Computed values

When ordered In0.5Al0.5N (Pmn2_1, No. 31) is calculated with PBEsol, the theoretical minimum direct band gap is 1.045 eV. As measured, In0.5Al0.5N (alloy, wurtzite, P63mc) has an optical gap of 2.56 eV (film, sputtered on sapphire, degenerate n-type 10^20-10^21 cm-3, Burstein-Moss shifted).
When NbInNa2O4 (I-42m, No. 121) is calculated with GAM (remark: doubtful: it relaxed to a cell whose proportions differ from the given one's by over 8%), the electron effective mass m* is 0.69 m_0.
When AgPd3Hf2 (P4mm, No. 99) (+0.5% uniaxial deformation along [001]) is calculated with HSEsol+SOC, the theoretical band gap is 0.0 eV.
When Ga2AlPt3Y6 (C2, No. 5) is calculated with r2SCAN, the mass density is 7.723 g/cm^3, the average nearest-neighbor distance ⟨dNN⟩ is 2.843 Å, the unit cell dimension a is 9.581 Å, the b lattice parameter is 10.94 Å, the c lattice constant is 5.826 Å and the cell angle beta (conventional cell) is 115.2 deg.
We ran B1WC on Mg2ZnCdTe4 (Pm) (-1.2% biaxial strain in the (001) plane) and found that its theoretical band gap is 2.4 eV.
We ran r2SCAN on ordered LaAl0.25Ga0.75 (Cm, No. 8) (remark: without LO-TO splitting) and found that its maximum zone-center phonon frequency (no LO-TO splitting) is 271 cm⁻¹.
We ran r2SCAN on In3Nb5 (Cmmm, No. 65) and found that its cell volume per atom is 19 Å3/atom.
We ran PBEsol on Ag2PbSe2 (P-3m1, No. 164) and found that its cell volume per atom is 24 Å3/atom.
We ran PBEsol on CuAlS2 (P63/mmc) and found that its lowest ω_opt(Γ) (< 0 if imaginary) is 23.92 cm⁻¹, its average ε∞ is 7.130 and its long-wavelength refractive index n∞ averaged over polarisation directions is 2.670. In the lab, CuAlS2 (chalcopyrite, I-42d) shows a refractive index of 2.4.
We ran PET-OMAD-S (machine-learned potential) on ordered AgI0.75Cl0.25 (Pm-3m, No. 221) and found that its heat of formation is -0.3 eV/atom.
We ran LDA on Pb2Sn2S2TeSe (Pm, No. 6) (remark: without LO-TO splitting) and found that its maximum zone-center phonon frequency (no LO-TO splitting) is 252 cm⁻¹.
When Bi4Te4SeS (P2/m, No. 10) is calculated with LDA, the lowest ω_opt(Γ) (< 0 if imaginary) is 41.13 cm⁻¹.
We ran rVV10 on Zr3Se3S2Te (P1, No. 1) and found that its modulus of rigidity (Hill average) is 20.71 GPa, its isotropic Young's modulus in the Voigt–Reuss–Hill (VRH) scheme is 51.30 GPa and its Poisson's ratio νH in the Hill approximation is 0.238.
We ran HSE06 on TlRb2NaBr6 (R-3, No. 148) and found that its theoretical band gap is 2.2 eV.
When SnBaP2O8 (C2/m, No. 12) is calculated with PBEsol, the cell volume per atom is 14 Å3/atom. As measured, it has a volume of 14.13 Å³/atom (293 K, diffraction).
We ran vdW-DF2 on vacancy-ordered double perovskite RuCs2Br6 and found that its net magnetic moment μ is 0.2 μB per atom.
We ran r²SCAN+rVV10 on CoSr2BaSi2O8 (P-3m1, No. 164) and found that its reciprocal of the direction-averaged inverse hole effective mass is 4.096 m_0 and its maximum spin magnetic moment on a single atom is 2.668 Bohr magnetons.
When Y2BiO2 (I4/mmm) (+2.4% biaxial strain in the (100) plane) is calculated with SevenNet-l3i5 (machine-learned potential), the lowest ω_opt(Γ) (< 0 if imaginary) is 51.91 cm⁻¹.
When ordered Ga0.5Al0.5N (P3m1, No. 156) is calculated with LC-ωPBE, the theoretical minimum direct band gap is 9.648 eV.
We ran rVV10 on Zr2TiS3H3I3 (Cm) and found that its reciprocal of the direction-averaged inverse hole effective mass is 1.341 m_0, its modulus of rigidity (Hill average) is 24.05 GPa, its isotropic Young's modulus in the Voigt–Reuss–Hill (VRH) scheme is 61.35 GPa and its Poisson's ratio νH in the Hill approximation is 0.276.
We ran PET-OMat-S (machine-learned potential) on PdNi2Co (R-3m, No. 166) (remark: without LO-TO splitting) and found that its maximum zone-center phonon frequency (no LO-TO splitting) is 286 cm⁻¹.
When SrSnO3 (strontium tin oxide) (Imma, No. 74) (shear strain of +2.25% between the [001] and [100] directions) is calculated with r2SCAN (remark: without LO-TO splitting), the maximum zone-center phonon frequency (no LO-TO splitting) is 765 cm⁻¹.
When PbSnGe3Si3 (Pm, No. 6) (-1% biaxial strain parallel to (001)) is calculated with r2SCAN, the unit cell dimension a is 5.814 Å, the b lattice parameter is 4.080 Å, the c lattice constant is 8.287 Å, the mass density is 5.306 g/cm^3, the average nearest-neighbor distance ⟨dNN⟩ is 2.465 Å and the shortest Pb–neighbor distance in the first coordination shell is 2.650 Å.
We ran PBEsol on Al3CuAg2 (Pm, No. 6) and found that its compression modulus is 108 GPa.
When antiperovskite SnCa3O (Pm-3m, No. 221) (+1.5% biaxial strain parallel to (111)) is calculated with optB88-vdW, the elastic strain energy is 4.123 meV/atom and the average in-plane stress (σxx + σyy)/2 (tensile > 0) is 2.039 GPa.
When InTlCl3 (R3, No. 146) (+0.75% biaxial strain parallel to (0001)) is calculated with PBEsol, the static dielectric constant κ is 14.
When MgTaNi2 (P4/mmm) is calculated with PBEsol, the DOS within ~0.2 eV of EF is 0.575 states/eV per atom, the average electron speed at the Fermi level is 3.856 10⁵ m/s, the modulus of rigidity (Hill average) is 53.67 GPa, the isotropic Young's modulus in the Voigt–Reuss–Hill (VRH) scheme is 139.3 GPa, the single-crystal elastic constant C11 is 180.2 GPa and the single-crystal elastic constant C12 is 110.9 GPa.
When half-Heusler ScPdSb (F-43m) is calculated with HSE06, the theoretical band gap is 0.5 eV. In experiments on ScPdSb (F-43m), the band gap is 0.23 eV.
We ran PBEsol on Zn3CdS3Se (R3m, No. 160) and found that its cell volume per atom is 21 Å3/atom.
When Hf2Ti3VIn2C2 (Fmmm) is calculated with vdW-DF2, the cell volume per atom is 17 Å3/atom.
We ran PBEsol on GaZnPtRh (Pmmm, No. 47) (remark: without LO-TO splitting) and found that its maximum zone-center phonon frequency (no LO-TO splitting) is 231 cm⁻¹.
When IrMoZrTi (F-43m, No. 216) is calculated with r2SCAN, the mass density is 10.77 g/cm^3, the average nearest-neighbor distance ⟨dNN⟩ is 2.776 Å, the unit cell dimension a is 6.412 Å and the average distance from the Zr site to its 8 nearest neighbors is 2.776 Å.